Simulation summary

Formula; Space group; lab value; Functional; Result
K4TiMn2As4; P-42c; -; r2SCAN+rVV10; volume per atom 26.3 Å3/atom
Ac2CoMnO6; C2/m; -; r2SCAN+U fit to orders; "spin-wave bandwidth from exchange constants fitted to magnetic orderings 174 meV; Curie–Weiss temperature ΘCW from exchange parameters fitted to magnetic orderings 484 K; spin-wave stiffness constant from a fit to the energies of magnetic configurations 209 meV Å²"
SbCl5 (antimony pentachloride); P63/mmc; -; hybrid DFT (HSE06); computed band gap 2.65 eV
KNiCl3 (potassium nickel trichloride); R-3c; -; r2SCAN+U+rVV10; ΔEf -1.50 eV/atom
LaRhP; I41md; band gap = 0 eV (a metal, no gap); DFT (r2SCAN); computed band gap 0.00 eV
3R-MoSe2; R3m; MoSe2 (P63/mmc): smallest direct gap = 1.54 eV (spectroscopic ellipsometry); hybrid DFT (HSE06); computed direct band gap 1.80 eV
Cs2RbHgF5; Pmm2; -; hybrid DFT (HSE06); computed band gap 3.64 eV
CaIrSi; Pnma; -; DFT (r2SCAN); net spin moment 0.00 μB/atom